Within DFT (r2SCAN), tetragonal Ag2BeGeSe4 (space group I-4) is found to have a volume per atom of 23.0 Å³/atom.
Within r2SCANh, cubic Mg26CdSe27 (space group Fm-3m) is found to have a total magnetic moment per atom of 0.00 μB per atom.
A dilute Cu solute in rhombohedral Nb3Mo3AlSn (space group R3) was studied in DFT (r2SCAN), where its copper heat of solution equals 0.85 eV, its ΔH_sol(Cu) at saturation equals 0.95 eV, its Cu-induced volume change per dopant atom equals -1.9 Å^3 and its excess of the dissolution enthalpy at saturation over its element-referenced value equals 0.10 eV.
Ba2ZnN2 (space group I4/mmm) was studied in DFT (r2SCAN), where its volume per atom equals 22.5 Å³/atom. In the lab, it shows a volume of 22.51 Å³/atom (diffraction).